DFT results

| Compound | Space group | Case | lab value | Functional | Result |
|---|---|---|---|---|---|
| MgInAlS4 | I-4 | - | - | r2SCAN+rVV10 | crystallographic density Dx 2.95 g/cm^3; energy relative to competing phases 34 meV/atom; cohesive energy of the solid 4.13 eV atom⁻¹ |
| double perovskite NiMnIn2O6 | - | - | - | classical Monte Carlo in a field (on HSE06's couplings and r2SCAN+U's moments) | peak volumetric MCE entropy change (ΔB = 5 T) 48.5 mJ/(cm³ K); maximum magnetic entropy change for a field change of 5 T 6.9 J/(kg K) |
| Ca2BiGaO6 | R3, #146 | - | - | hybrid DFT (HSE06) | calculated smallest direct gap 2.62 eV; calculated energy gap including spin-orbit interaction 2.52 eV |
| antifluorite Na2S | Fm-3m, #225 | (1 1 1) facet | - | r2SCAN+rVV10 | ionization potential 4.19 eV |
| AlN | F-43m | - | - | r2SCAN+rVV10 | magnetization M 0.00 μB per atom |
| Ti4N | Cmmm, #65 | - | - | DFT (r2SCAN) | calculated E_gap 0.00 eV |
| Ti4PdZn | P4/mmm, #123 | - | - | DFT (r2SCAN) | formation energy per atom -0.32 eV atom⁻¹ |
| CuAl2-type FeGe2 | - | - | ordered moment 1.2 μB (tetragonal Al2Cu type, for Fe) | DFT (r2SCAN) | maximum local magnetic moment 2.08 Bohr magnetons; spontaneous magnetization 0.00 T; Fermi-level spin polarization magnitude 0.00 %; E(lowest non-FM order) − E(FM) -68 meV per magnetic atom |
| Ba2ZnO3 | C2/c, #15 | - | volume 17.36 Å³/atom (diffraction) | the RPA on the volume (on r2SCAN's orbitals) | equilibrium volume V0 within the random phase approximation (RPA) 17.39 Å³ per atom |
| LaMg2Cu2 | C2/m, #12 | - | - | DFT (r2SCAN) | modulus of rigidity (G) 23 GPa; elastic modulus (E) 61 GPa |
| KSi2N3 | Cmc21 | - | - | DFT (r2SCAN) | bulk modulus B0 200 GPa |
| Y4Au2O | I4/mmm, #139 | - | - | DFT (r2SCAN) | formation energy per atom -1.44 eV atom⁻¹ |